Simulation summary

crystal & space group & system & method & remark & result & expt. \\
\hline
AuRb$_{2}$As & P3$_{1}$21, #152 & - & r²SCAN & - & formation energy from the elements -0.56 eV atom⁻¹ & - \\
AuCsI$_{2}$ & I4$_{1}$/amd, #141 & - & r²SCAN & - & density 5.05 g/cm³; formation energy with respect to competing phases 116 meV/atom; cohesive energy 2.50 eV atom⁻¹ & - \\
Ta$_{3}$NiO$_{8}$ & Amm2, #38 & - & GGA-PBE & - & theoretical E$_{gap}$ 0.00 eV & - \\
CsAsTeO$_{6}$ & P312, #149 & - & diffusion Monte Carlo on cohesion (with LDA's fixed nodes) & - & cohesive energy E$_{coh}$ from diffusion quantum Monte Carlo 3.80 eV atom⁻¹ & - \\
Pa$_{4}$C$_{3}$ & R$\bar{3}$m, #166 & - & r²SCAN & - & magnetic moment 0.00 μB/atom & - \\
GaSbO4 & Cmmm & - & r²SCAN & - & theoretical E$_{g}$ (direct) 1.93 eV & - \\
Sc$_{2}$LiSbO$_{6}$ & Pmn2$_{1}$, #31 & - & r²SCAN & - & mean atomic volume 11.7 A^3/atom & - \\
TlAgPo & Pnma, #62 & - & r2SCAN+rVV10 & - & B$_{0}$ 41 GPa & - \\
potassium hexaiodorhenate & P2$_{1}$/c, #14 & - & r2SCAN+rVV10 & - & density 4.95 g/cm³; formation energy with respect to competing phases -7 meV/atom; cohesive energy 2.86 eV atom⁻¹ & - \\
PtO2 & I4/m & - & r2SCAN+rVV10 & - & theoretical E$_{gap}$ 0.90 eV & PtO2 (P-3m1): band gap 1.3 eV (film, optical) \\
Lu3InO6 & R3 & - & HSE & - & theoretical E$_{g}$ (direct) 5.00 eV; density 9.06 g/cm³ & - \\
BeNiTi & Pnma, #62 & no spin & r²SCAN & - & modulus of rigidity 69 GPa; elastic modulus 182 GPa & - \\
sodium germanate & Cmc2$_{1}$, #36 & - & HSE & - & theoretical E$_{g}$ (direct) 5.16 eV & - \\
GaMnSr$_{2}$O$_{5}$ & Ima2, #46 & - & GGA-PBE & - & maximum atomic magnetic moment μ$_{max}$ 2.98 μ_B; magnetic polarization J 0.00 T; energy gain of the FM state over the most stable alternative spin configuration -90 meV per magnetic atom & ordered moment 3.16 μB (for Mn, neutron powder diffraction) \\
IrSeBr & Pmmn, #59 & - & r2SCAN+rVV10 & - & magnetic moment 0.00 μB/atom & - \\
FeTiAs & P4/nmm, #129 & - & GGA-PBEsol & - & density 7.36 g/cm³; DOS(E$_{F}$) 0.93 per eV per atom & - \\
V$_{2}$BeO$_{6}$ & C2/c, #15 & - & r²SCAN & - & theoretical E$_{gap}$ 3.06 eV & - \\
cobalt sulfarsenide & P2$_{1}$3, #198 & - & GGA-PBE & - & magnetic moment 0.00 μB/atom & - \\
CoMn$_{2}$Ge$_{2}$ & P$\bar{6}$m2, #187 & - & r²SCAN & - & formation energy from the elements -0.17 eV atom⁻¹ & - \\
TiMnK$_{2}$S$_{4}$ & C2, #5 & - & GGA-PBE & - & magnetic moment 0.00 μB/atom & - \\
ZnBa$_{2}$F$_{6}$ & Cmce, #64 & - & r²SCAN & - & mean atomic volume 15.1 A^3/atom & - \\
CrSc$_{2}$Rb$_{3}$O$_{6}$ & R$\bar{3}$m, #166 & - & GGA-PBEsol & the magnetic order is undecided & magnetic moment 0.25 μB/atom & - \\
beta-AlGaO$_{3}$ & - & - & G0W0 with the Bethe-Salpeter equation (from r2SCAN) & estimated for the indirect exciton, with the direct one at 5.93 eV & theoretical optical bandgap at the G0W0/BSE level 5.80 eV & AlGaO3 (alloy, R-3c): band gap 6.45 eV (film, XPS energy-loss onset) \\
manganese(II) oxide & P6$_{3}$/mmc, #194 & - & r2SCAN+U & - & formation energy from the elements -1.95 eV atom⁻¹ & MnO (cubic, Fm-3m): formation enthalpy -385.1 kJ/mol (298 K) \\
BiMnK & P4/nmm, #129 & - & GGA-PBE & - & magnetic moment 0.00 μB/atom & - \\
U$_{2}$O$_{2}$Cl$_{5}$ & Cmcm, #63 & - & r²SCAN & - & maximum atomic magnetic moment μ$_{max}$ 1.58 μ_B; magnetic polarization J 0.14 T; energy gain of the FM state over the most stable alternative spin configuration 9 meV per magnetic atom & - \\
LiGaSiS4 & I-4 & - & HSEsol & - & formation energy from the elements -0.98 eV atom⁻¹ & - \\
Ag5Zn2Fe3O10 & C2 & - & r²SCAN & - & density 6.82 g/cm³; formation energy with respect to competing phases 6 meV/atom; cohesive energy 4.02 eV atom⁻¹; DOS(E$_{F}$) 0.07 per eV per atom & - \\
Gd$_{4}$TlO$_{4}$Br & P4$_{2}$/mmc, #131 & - & r²SCAN & - & magnetic moment 0.11 μB/atom & - \\
Cs$_{2}$GeIF$_{5}$ & P2, #3 & - & r2SCANh & - & theoretical E$_{gap}$ 3.85 eV & - \\
CdCu$_{2}$O$_{2}$ & P4$_{1}$2$_{1}$2, #92 & - & HSE & - & theoretical E$_{g}$ (direct) 1.42 eV & - \\
Co$_{2}$YS & P4mm, #99 & no spin & r²SCAN & - & formation energy from the elements -0.55 eV atom⁻¹ & - \\